cubic Ag2O (Pn-3m): calculated and measured properties

Electron mass. Calculations give 0.53 m_e with r2SCAN. In the lab it is 0.7 m_e.

Band gap. Calculations give 0.24 eV with r2SCAN+D3(BJ), 0.00 eV with LDA, 0.00 eV with PW91, 1.78 eV with GW (G₀W₀@HSE06), 1.17 eV with HSE06, 1.74 eV with PBE0, 0.00 eV with vdW-DF, 0.00 eV with revPBE, 0.00 eV with PBEsol, 0.24 eV with r2SCAN+U, 0.36 eV with LAK, 0.00 eV with PBE, 0.24 eV with r2SCAN and 0.00 eV with PBE+SOC. Measurements give 1.46 eV (p-type) and 1.35 eV (approximate).

Highest zone-center phonon (calculated without LO-TO splitting). Calculations give 558.4 cm⁻¹ with vdW-DF-cx, 550.3 cm⁻¹ with r2SCAN, 514.4 cm⁻¹ with PBE, 479.4 cm⁻¹ with MACE-MPA-0 (machine-learned potential), 516.5 cm⁻¹ with PBE+D3, 564.9 cm⁻¹ with WC, 599.5 cm⁻¹ with LDA, 599 cm⁻¹ with LDA+U, 542.1 cm⁻¹ with PET-MAD-S 1.6 (machine-learned potential), 476.5 cm⁻¹ with RPBE, 565.9 cm⁻¹ with PBEsol, 517.8 cm⁻¹ with MACE-MPA-0+D3(BJ) (machine-learned potential), 481.7 cm⁻¹ with BLYP and 552 cm⁻¹ with revPBE+D3(BJ). Experiment gives 540 cm⁻¹ (powder, 300 K, far-infrared absorption).